DFT results

the Pt3 Sb1 (110) surface (I4/mmm, tetragonal) was studied in r2SCAN (remark: perhaps lowered by a distortion), where its surface energy per unit area equals 1.25 J/m^2. Within r2SCAN, interstitial Na in HgZn3O4 (Pmn21) is found to have a relaxation volume Ω_rel of an interstitial sodium atom of 9.0 Å³ and a Na-induced change in net cell magnetic moment (one atom added) of 0.00 Bohr magnetons. Within r²SCAN+rVV10, Bi1 Ge3 Te6 (P2_1/m, monoclinic) is found to have a density of 6.67 g/cm3, a decomposition energy ΔEd (compound minus competing phases) of 112 meV per atom, a crystal binding energy relative to isolated atoms of 2.99 eV/atom and a DOS(EF) of 0.25 per eV per atom. Ir3AsSe7 (R3) was studied in r²SCAN+rVV10, where its G-modulus equals 76 GPa and its Young's modulus of elasticity equals 186 GPa. Within r²SCAN+rVV10, Ni5 Sb1 (I4/mmm, tetragonal) (spin polarisation off) is found to have a density of 9.10 g/cm3, a crystal binding energy relative to isolated atoms of 4.26 eV/atom and a DOS(EF) of 1.098 per eV per atom. Cu1 F1 Se1 Sr1 (P4/nmm, tetragonal) was studied in an optimally tuned hybrid with spin-orbit coupling, where its calculated band gap equals 2.85 eV. Experimentally, Cu1 F1 Se1 Sr1 (P4/nmm) has a band gap of 2.8 eV (film, UV-vis-NIR optical transmission). Within r2SCAN, Ti5Al3 (I4/mcm) is found to have an atomic volume of 16.8 Å3/atom. Sc3BeSi3 (Imm2) was studied in r2SCAN, where its enthalpy of formation equals -0.71 eV/atom. Hg2 Sr3 (P4/mbm, tetragonal) was studied in r2SCAN, where its calculated band gap equals 0.00 eV. Within r2SCAN, Hf1 N5 Sc5 (Cm, monoclinic) is found to have a G-modulus of 141 GPa and a Young's modulus of elasticity of 338 GPa. Cd3 S1 Se2 (Cmc2_1, orthorhombic) was studied in HSE06, where its calculated band gap equals 1.78 eV. Within r2SCAN, Ca1 Mg1 O6 Ti2 (R3, rhombohedral) is found to have an enthalpy of formation of -3.31 eV/atom. Within r2SCAN, Al6 Ca1 Fe6 (Immm, orthorhombic) is found to have an atomic volume of 14.2 Å3/atom. Within r2SCAN, the Os1 Re1 V2 (110) surface (Fm-3m, cubic) is found to have a surface energy per unit area of 3.18 J/m^2. Within r²SCAN+U, scaled to measurement, Br3 Cd1 In1 (Pnma, orthorhombic) is found to have a Mn²⁺ luminescence energy from r2SCAN+U of 1.95 eV. Gd2 Sn1 (P6_3/mmc, hexagonal) (transition: Curie) was studied in r2SCAN, where its energy of the spin-disordered state relative to the magnetically ordered state equals 146 meV per spin, its local magnetic moment size in the magnetically disordered state relative to the ordered state equals 98 % and its pressure of the spin-disordered paramagnetic state relative to the magnetically ordered state equals -0.1 GPa. I6 Ta1 V1 (P-31m, trigonal) was studied in r2SCAN, where its K0 equals 8 GPa. Within r²SCAN+rVV10, Y2CoRu3 (R-3m) is found to have a density of 8.81 g/cm3, a decomposition energy ΔEd (compound minus competing phases) of 11 meV per atom, a crystal binding energy relative to isolated atoms of 5.88 eV/atom and a DOS(EF) of 0.66 per eV per atom. Within r2SCAN, a neutral Zn vacancy in GdPt2Zn3 (P6/mmm) is found to have a total magnetic moment change ΔM upon vacancy formation of 0.03 Bohr magnetons. the As4 Sc5 Te1 (010) surface (Immm, orthorhombic) was studied in r2SCAN, where its work function equals 3.79 eV. Pt1 Sc2 Si1 (Amm2, orthorhombic) was studied in r²SCAN+rVV10, where its atomic volume equals 18.4 Å3/atom. the O7 Tb2 Ti2 (331) surface (Fd-3m, cubic) was studied in r2SCAN, where its surface energy per unit area equals 1.30 J/m^2. Within r²SCAN+rVV10, the Bi1 Hg1 Sb1 (01-12) surface (P3m1, trigonal) is found to have a surface energy per unit area of 0.47 J/m^2. Within r²SCAN+rVV10, C3H4O2N2 (C2/c, monoclinic) is found to have a K0 of 21 GPa. Within r2SCAN, the Ca1 Cd24 Mg7 Te32 (110) surface (Fmm2, orthorhombic) is found to have a surface energy per unit area of 0.71 J/m^2. Within r2SCAN, Mg2 Rh3 Si1 (P6_3/mmc, hexagonal) is found to have an enthalpy of formation of -0.61 eV/atom. La2 Ni1 O6 Zn1 (P2_1/c, monoclinic) was studied in r²SCAN+U, where its density equals 7.18 g/cm3 and its decomposition energy ΔEd (compound minus competing phases) equals 2 meV per atom. Within RPBE, the Ir1 Sb2 Tm5 (100) surface (Pbam, orthorhombic) is found to have a DFT (RPBE) adsorption energy for H* of -0.78 eV, an adsorption energy of OH calculated with the RPBE functional of -2.20 eV and a DFT-RPBE adsorption energy of atomic hydrogen minus that of OH of 1.42 eV. Bi1 Ho1 O6 Ra2 (Fm-3m, cubic) was studied in HSE06 (remark: 4f levels left out), where its calculated smallest direct gap equals 3.43 eV. Within r²SCAN+rVV10, Au3 Ba3 Zn1 (Cmcm, orthorhombic) is found to have a G-modulus of 13 GPa and a Young's modulus of elasticity of 36 GPa. Within r²SCAN+rVV10, Ag3 F12 Zn4 (Im-3, cubic) is found to have a calculated band gap of 0.00 eV. the Al1 Cu4 (221) surface (P2_13, cubic) was studied in r2SCAN, where its surface energy per unit area equals 1.70 J/m^2.